{"compound": "trigonal CaMg2Sb2", "space_group": "P-3m1", "system": "ε_biax = -0.5% in the (0001) plane", "method": "mBJ", "mh* (harmonic average over directions) [m_e]": 0.276}
{"compound": "AlB2-type ZrB2", "space_group": "P6/mmm", "system": "-0.8% uniaxial strain along [11-20]", "method": "PBEsol", "c [angstrom]": 3.516, "mass density [g cm⁻³]": 6.234, "⟨dNN⟩ [angstrom]": 2.048, "shortest B–neighbor distance in the first coordination shell [angstrom]": 1.810, "longest B bond length in the first coordination shell [angstrom]": 1.822, "average transverse strain [%]": 0.123, "expt.": "unstrained ZrB2 (P6/mmm): a = 3.169, c = 3.53 Å, density 6.1 g/cm³ (theoretical density)"}
{"compound": "zinc-blende InP", "space_group": "F-43m", "system": "+2.4% uniaxial strain along [110], other dimensions held", "method": "PBEsol", "electron effective mass [m_e]": 0.04, "expt.": "unstrained InP (zincblende, F-43m): electron mass 0.077 m_e (300 K)"}
{"compound": "B2 ZrRu", "space_group": "Pm-3m", "method": "r²SCAN", "bulk resistivity at room temperature [uOhm cm]": 6.2}
{"compound": "trigonal MgZn2O3", "space_group": "P3m1", "method": "PBE+U", "V/N [Å^3/atom]": 11.6}
{"compound": "ScInN2", "space_group": "R-3m", "method": "PBEsol", "mh* (harmonic average over directions) [m_e]": 0.400, "polycrystalline shear modulus in the Voigt-Reuss-Hill approximation [GPa]": 110.1, "Hill-averaged Young's modulus [GPa]": 278.3, "elastic stiffness c11 [GPa]": 386.9, "elastic stiffness c12 [GPa]": 114.7}
{"compound": "rock-salt barium selenide", "system": "at p = 8 GPa", "method": "GW (G₀W₀@PBEsol)", "calculated energy gap [eV]": 2.64, "expt.": "BaSe (NaCl type, Fm-3m) at ambient pressure: band gap 3.42 eV (single crystal, 2 K, indirect, X conduction band to Γ valence band)"}
{"compound": "trigonal Al3AsSb2", "space_group": "P3m1", "system": "ε_[0001] = -1.5%, uniaxial", "method": "PBEsol", "remark": "without LO-TO splitting", "top zone-centre optical mode [cm⁻¹]": 359}
{"compound": "trigonal calcium antimonide (Ca3Sb2)", "space_group": "P-3m1", "method": "PBEsol", "wavenumber of the lowest-lying optical phonon at the Brillouin zone centre (negative if imaginary) [cm⁻¹]": 80.50, "orientation-averaged phonon thermal conductivity at 300 K [W/m-K]": 2.212, "phonon thermal conductivity κph in the plane normal to c at 300 K [W/m-K]": 2.245, "lattice contribution to the c-axis thermal conductivity at 300 K [W/m-K]": 2.146, "directionally averaged lattice thermal conductivity at 300 K without isotope scattering [W/m-K]": 2.225}
{"compound": "cubic RuPtAgAl", "space_group": "F-43m", "method": "r²SCAN", "remark": "without LO-TO splitting", "top zone-centre optical mode [cm⁻¹]": 251}
{"compound": "rock-salt rubidium fluoride", "method": "PBE", "V/N [Å^3/atom]": 23.6, "expt.": "volume 22.43 Å³/atom (diffraction)"}
{"compound": "trigonal Pd2CuIn", "space_group": "P3m1", "method": "PET-OMat-S (machine-learned potential)", "elastic stiffness c44 [GPa]": 41.52, "Hill-averaged Poisson ratio": 0.379, "isotropic aggregate VP [km/s]": 3.874, "transverse wave speed cT in a polycrystalline solid [km/s]": 1.711, "elastic-constant Debye temperature TD [K]": 226.2}